WSTe (R3m); optB88-vdW; lowest ω_opt(Γ) (< 0 if imaginary): 147.8 cm-1
aluminum indium nitride (Al2InN3) (Immm), in the unit cell of Sc2InN3; DFT (PBE); average nearest-neighbor distance: 2.163 Å; mean distance between the aluminum site and the 6 closest atoms: 2.249 Å
tin platinum selenide (Sn4PtSe10) (P-3m1), +3% uniaxial deformation along [11-20], cell otherwise fixed; vdW-DF-cx; calculated band gap: 0.00 eV
wurtzite indium(III) phosphide; DFT (r2SCAN); V/N: 25.7 Å3/atom; vs observed: InP (F-43m): volume = 25.03 Å³/atom (diffraction)
hafnium niobium vanadium oxide (HfNbV2O8) (C2/m), -1.2% (100) biaxial strain; DFT (PBE); longest Nb bond length in the first coordination shell: 2.029 Å; strain along the (100) plane normal: 1.673 %
ordered Zr0.5Ti0.5SnSe4, atomically thin sheet, in the unit cell of ZrTiSn2S8; hybrid DFT (HSE06); ionisation energy: 5.79 eV
AlSc4InN6 (C2/m); MACE-MPA-0+D3(BJ) (machine-learned potential); E_f: -1.57 eV atom⁻¹
Sb4Se3SI4 (Pm), uniaxial strain ε = +2% along [100]; DFT-LDA; calculated direct band gap: 1.303 eV
Na2HfMoO6 (R3), +1.5% uniaxial strain along [1-100], other dimensions held; DFT (PBEsol); elastic strain energy: 1.667 meV/atom; uniaxial stress (+ tensile, − compressive): 3.312 GPa
intermetallic TaMo3 (Cmmm); LAK; E_f: -0.07 eV atom⁻¹
cadmium silicide (CdSi4) (Fmmm); PET-MAD-S 1.6 (machine-learned potential); θD from elastic constants: 280.1 K
niobium vanadium selenide (Nb3VSe8) (P3m1), +2.25% [0001]/[1-100] shear strain; PBE+D3(BJ); total magnetic moment per atom: 0.09 μB per atom
L12 Mg3Sn; DFT (PBEsol) (remark: doubtful); ⟨vF⟩: 9.644 10⁵ m/s
SnGe4Si7 (Cm); mBJ; hole effective mass (harmonic mean over directions): 0.200 m0
ScSbSeTe2, atomically thin sheet; GLLB-SC; electron effective mass m*: 0.31 m0
ordered W0.5Mo0.5Se2, atomically thin sheet, +3.6% in-plane uniaxial strain perpendicular to the shortest lattice vector, other dimensions fixed; Stillinger-Weber (force field); elastic strain energy: 14.50 meV/atom; σ2D (uniaxial, tensile positive): 4.013 N/m